At the DFT (r2SCAN) level, α-quartz silicon dioxide (-2.4% equibiaxial strain in (0001)) shows an atomic volume of 12 Å3/atom. When unstrained SiO2 (P3221) is measured, the volume is 12.56 Å³/atom (diffraction).

At the PET-OMAD-S (machine-learned potential) level, Ag4AsI [No. 139] shows an atomic volume of 22 Å3/atom.

At the DFT-PBE level, Cs4RbI3Br2 [No. 123] shows an atomic volume of 46 Å3/atom.

According to rigid-ion Morse (force field), hexagonal neodymia (+0.5% equibiaxial strain in (0001)) has an atomic volume of 16 Å3/atom. Measurements on unstrained Nd2O3 (P321) find a volume of 15.35 Å³/atom (diffraction).

According to PET-OMat-S+D3(BJ) (machine-learned potential), 2H-tungsten(IV) selenide (-4.5% [0001] uniaxial strain) has an atomic volume of 19 Å3/atom. In the lab, unstrained WSe2 (P63/mmc) shows a volume of 20.15 Å³/atom (diffraction).

According to DFT-PBE, cubic potassium hexabromostannate(IV) (-0.5% equibiaxial strain in (110)) has an atomic volume of 35 Å3/atom.

According to DFT-PBEsol, Al2GeO4F2 [No. 62] has an atomic volume of 10 Å3/atom. In experiments on it, the volume is 10.11 Å³/atom (302 K, diffraction).

According to DFT (r2SCAN), Ta2AsP [No. 44] (-2% equibiaxial strain in (001)) has an atomic volume of 16 Å3/atom.

At the DFT-PBE level, In2AlGaAs4 [P3m1] shows an atomic volume of 27 Å3/atom.

At the DFT-PBEsol level, Zn2MgO3 [No. 156] (-1% [1-100] uniaxial strain) shows an atomic volume of 12 Å3/atom.

According to DFT-PBEsol, LaAlInN3 [P3m1] has an atomic volume of 13 Å3/atom.

According to PBE+D3(BJ), MoReSe4 [P-6m2] has an atomic volume of 19 Å3/atom.

According to DFT-PBE, HfWSi2 [Pmmm] (at 3 GPa) has an atomic volume of 16 Å3/atom.

At the DFT-PBE level, CuAu-ordered AlGaN2 (-1% equibiaxial strain in (001)) shows an atomic volume of 11 Å3/atom.

At the rev-vdW-DF2 level, Bi2SbGaTe6 [Cm] (+1.5% biaxial strain in the (100) plane) shows an atomic volume of 33 Å3/atom.

At the SevenNet-l3i5 (machine-learned potential) level, Zr3N2 [R-3c] (-0.5% biaxial strain in the (10-10) plane) shows an atomic volume of 15 Å3/atom.